First-principles data

orthorhombic BaTe₂O₆ (Cmcm); r²SCAN; a-axis CTE at 300 K: 10.3 ppm/K; αb (300 K): 24.0 ppm/K; c-axis CTE at 300 K: 5.6 ppm/K
orthorhombic MnNiSi (Pnma); r²SCAN; a-axis CTE at 300 K: 9.4 ppm/K; αb (300 K): 16.1 ppm/K; c-axis CTE at 300 K: 9.8 ppm/K
LuWO4 (P2/c); r²SCAN+U; a-axis CTE at 300 K: 2.7 ppm/K; αb (300 K): 12.7 ppm/K; c-axis CTE at 300 K: 4.8 ppm/K
orthorhombic Ga₄BiAs₃ (Amm2); r²SCAN+rVV10; a-axis CTE at 300 K: 6.0 ppm/K; αb (300 K): 6.5 ppm/K; c-axis CTE at 300 K: 7.4 ppm/K
L10 NiCu (P4/mmm); r²SCAN; a-axis CTE at 300 K: 11.7 ppm/K; αb (300 K): 11.7 ppm/K; c-axis CTE at 300 K: 15.7 ppm/K
D022 titanium trialuminide; r²SCAN; a-axis CTE at 300 K: 9.9 ppm/K; αb (300 K): 9.9 ppm/K; c-axis CTE at 300 K: 11.1 ppm/K; vs experiment: linear thermal expansion coefficient 14 10⁻⁶/K, linear thermal expansion coefficient 10.65 10⁻⁶/K (293 to 1143 K)
wurtzite boron monophosphide (P6₃mc); r²SCAN; a-axis CTE at 300 K: 3.1 ppm/K; αb (300 K): 3.1 ppm/K; c-axis CTE at 300 K: 3.2 ppm/K; vs experiment: BP (F-43m): linear thermal expansion coefficient 3.6 10⁻⁶/K (300 K), linear thermal expansion coefficient 2.94 10⁻⁶/K (300 K, handbook value)
MnP-type zirconium monotelluride; r²SCAN; a-axis CTE at 300 K: 8.2 ppm/K; αb (300 K): 13.0 ppm/K; c-axis CTE at 300 K: 8.7 ppm/K
tetragonal yttrium oxide fluoride (P4/nmm); r²SCAN; a-axis CTE at 300 K: 12.7 ppm/K; αb (300 K): 12.7 ppm/K; c-axis CTE at 300 K: 13.8 ppm/K
monoclinic vanadium tetraphosphide (C2/c); r²SCAN; a-axis CTE at 300 K: 5.3 ppm/K; αb (300 K): 6.5 ppm/K; c-axis CTE at 300 K: 13.2 ppm/K
low-temperature LaIr₂Si₂; r²SCAN; a-axis CTE at 300 K: 5.7 ppm/K; αb (300 K): 5.7 ppm/K; c-axis CTE at 300 K: 11.1 ppm/K
orthorhombic cobaltous chromate (Cmcm); r²SCAN+U; a-axis CTE at 300 K: 5.9 ppm/K; αb (300 K): 8.7 ppm/K; c-axis CTE at 300 K: 14.9 ppm/K